DFT results

| Formula | Space group | Case | Theory | Result | measured |
|---|---|---|---|---|---|
| AcTh3N5 | P3m1, #156 | - | r2SCAN | computed band gap 0.82 eV | - |
| AgZn2AlS4 | I-42m | - | HSE06 | magnetic moment 0.00 μB per atom | - |
| Mg3Pd2Au | Cmmm, #65 | - | r2SCAN | magnetic moment 0.00 μB per atom | - |
| BeAl2O4 | P-3m1, #164 | - | r2SCAN | volume 8.2 Å³ per atom | BeAl2O4 (Pnma): volume = 8.12 Å³/atom (298 K, diffraction) |
| SnSi37 | R3 | - | r2SCAN | shear modulus 67 GPa; Young's modulus 162 GPa | - |
| chalcopyrite BeSiN2 | I-42d, #122 | - | DD-r2SCANH | excess of the least direct gap over the band gap by DD-r2SCANH 0.00 eV | - |
| gamma′-Ni3Al | Pm-3m, #221 | - | r2SCAN | largest atomic moment 0.36 μB; magnetisation 0.24 T; size of the spin polarisation at Fermi level 60 %; lead of parallel spins over the best other order 27 meV per magnetic atom | ordered moment = 0.075 μB (cubic Cu3Au type (L1_2), for Ni, magnetisation), saturation moment per atom = 0.0563 μB (magnetization measurement) |
| Ni4SiP | Pmc2_1, #26 | (0 1 0) face | learned potential, on a structure that it relaxed and DFT didn't | adsorption energy of H by a learned potential, which relaxed the structure -0.49 eV | - |
| spinel CdSc2Se4 | - | - | HSE06 | computed least direct gap 1.36 eV | - |
| NpPuO6 | P-1, #2 | - | r2SCAN | density 6.78 g/cm³; energy above competing phases 49 meV/atom; cohesive energy 5.86 eV/atom | - |
| PuNiSi3 | P2/m, #10 | - | r2SCAN | formation energy -0.59 eV per atom | - |
| Ba2ZnO3 | Immm, #71 | - | r2SCAN | volume 17.6 Å³ per atom | Ba2ZnO3 (C2/c): volume = 17.36 Å³/atom (diffraction) |
| WTeO6 | R-3, #148 | - | r2SCAN+D4 | volume 12.0 Å³ per atom | - |
| ordered K1.5Na0.5MoO4 | C2/c, #15 | - | r2SCAN | density 3.22 g/cm³; energy above competing phases 1 meV/atom; cohesive energy 4.96 eV/atom | - |
| Ca3Ni8Ag | Cm, #8 | - | r2SCAN | formation energy -0.08 eV per atom | - |
| CaGaSi | I4_1md, #109 | (1 0 1) face | r2SCAN | surface energy 0.83 J/m² | - |
| Ca–P pair defect (host: Al2Ga20In14N36, thickness: 8 nm) | - | - | VASP (PBE+U) | level above the valence edge 0.8188 eV; barrier to electron capture 0.397 eV; log10 of the SRH lifetime -4.74 s; log10 of the internal quantum efficiency at 10 A/cm² 1.91 % | - |
| La4C2F5 | Immm, #71 | - | r2SCAN+rVV10 | density 5.56 g/cm³; cohesive energy 6.15 eV/atom; states at Fermi level 0.221 per eV per atom | - |
| MgRhP | Pnma | (112) surface | RPBE | adsorption energy of H by RPBE -0.25 eV; adsorption energy of CO by RPBE -0.99 eV; adsorption energy of H less that of CO by RPBE 0.74 eV | - |
| Hg2Nb2O7 | Fd-3m | - | r2SCAN | formation energy -2.00 eV per atom | - |
| 5 µm of 2H-AlGaN2, doped to 1.8e16 cm⁻³ | - | - | Quantum ESPRESSO (PBE) | breakdown voltage 1160 V; peak field at breakdown 3.25 MV/cm; log10 of the tunnelling current at breakdown -4.13 A/cm²; holes' ionisation threshold 3.90 eV | - |
| Y2Ru2Al | Immm, #71 | - | r2SCAN | formation energy -0.51 eV per atom | - |
| DyNiB12 | F-43m, #216 | - | r2SCAN | volume 7.9 Å³ per atom | - |
| CaCoSi | P4/nmm, #129 | (0 0 1) face, NSP calculation | PBE | work function 2.63 eV | - |